1. CuGaI4 [C2/m], ultrathin sheet, 1 layer: PBE+D3(BJ) theoretical band gap 0.00 eV
2. YRe2GeC [Cmcm]: optB88-vdW density of states within about 0.4 eV of the Fermi level 0.556 states/eV per atom
3. orthorhombic diantimony triselenide [Pnma], ultrathin sheet, 2 layers: PBE0@PBE ionization potential 5.65 eV [measured: Sb2Se3 (orthorhombic, Pbnm setting, Pnma): ionisation energy 5.13 eV ((100) face, XPS valence band edge and secondary electron cut-off)]
4. InGa2PAs2 [Imm2], neutral As-on-P antisite, 30-atom cell, from the pure elements: DFT (PBEsol) formation energy 0.09 eV
5. GeBiSbS4 [R3m], ultrathin sheet, 1 layer: rev-vdW-DF2 (remark: doubtful) electron affinity 5.22 eV
6. ZnCdC2O6 [R-3], neutral C interstitial (C_i), 40-atom cell, from the pure elements: PBE+D3 (remark: doubtful: it includes the strain energy of another functional's geometry) formation energy 3.91 eV
7. zirconium [Cmcm]: EAM (force field) volume 23.2 Å³ per atom [measured: Zr (Im-3m): volume 23.72 Å³/atom (diffraction)]
8. NbCrC [P4/nmm]: SevenNet-l3i5 (machine-learned potential) (remark: without LO-TO splitting) highest zone-center phonon frequency 692 cm⁻¹
9. alpha-Ti [P63/mmc], (0001) surface, 7.0 Å film: r2SCAN meta-GGA surface energy 2.26 J/m² [measured: Ti (P63/mmc): mean surface energy 1.7 J/m²]
10. Mg3Hg3SeS5 [Cm]: PET-OMat-S (machine-learned potential) bulk modulus 50 GPa
11. Cd2SeTe(11-20) [P3m1], 8.9 Å film: r2SCAN meta-GGA electron affinity 3.93 eV
12. Sc2Al, (10-10) surface slab, about 13 Å thick, with Zr for the outermost Sc: DFT (PBEsol) work function 3.91 eV
13. Nb2WCN2 [P3m1], neutral vacancy on the Nb sublattice (V_Nb) (next to 3 C and 3 N), 24-atom cell: r2SCAN meta-GGA mean outward shift of the defect site's first shell of neighbours 0.064 Å, largest shift of a host atom 0.124 Å
14. Ca2SbCl(11-20) [P3m1], 11.4 Å film: r2SCAN+rVV10 theoretical band gap 1.51 eV
15. AuSbS2 [P4mm], sheet, 3 layers: DFT-LDA density of states within about 0.2 eV of the Fermi level 0.231 states/eV per atom
16. In2SeS [P-3m1], ultrathin sheet, 2 layers: HSE06@PBE theoretical smallest direct gap 1.872 eV
17. W2SSe3 [P-3m1], neutral vacancy on the Se sublattice (V_Se) (site 3 of 3), 36-atom cell: PBE0@PBE theoretical gap between filled and empty levels 1.326 eV
18. GaVC2(11-20) [R3m], 6.5 Å film: DFT (PBEsol) mean distance to the nearest neighbour 1.875 Å, distance between the film's outermost nuclei 5.110 Å, shortest distance between two atoms 1.778 Å
19. In2NAs [R3m], neutral vacancy on the As sublattice (V_As), 52-atom cell, from the pure elements: DFT (PBEsol) formation energy -0.20 eV
20. RuPd2NiGe2(100) [P4/nmm], 5.5 Å film: DFT (PBEsol) work function 4.65 eV
21. In4O3Te3 [P1], neutral O vacancy (site 3 of 3), 30-atom cell, from the pure elements: r2SCAN meta-GGA (remark: doubtful: the cell's symmetry or starting geometry may have kept it from a lower structure) formation energy 4.24 eV
22. Ge4SSeTe2 [Pm], sheet, 1 layer: HSE06@PBE theoretical band gap 1.15 eV
23. AlB2-type vanadium diboride(11-20), 7.5 Å film: MACE-MPA-0 (machine-learned potential) surface energy 3.38 J/m²
24. YScAlN3 [P3m1], O replacing N (O_N) (next to 3 Sc and 3 Y), 1 in 12: DFT (PBE) substitution energy -2.88 eV